* beryllium telluride (BeTe) (space group F$\bar{4}$3m, #216): DFT-LDA bulk modulus K 65 GPa; vs observed: bulk modulus = 66.8 GPa (zinc blende (B3), powder, 300 K)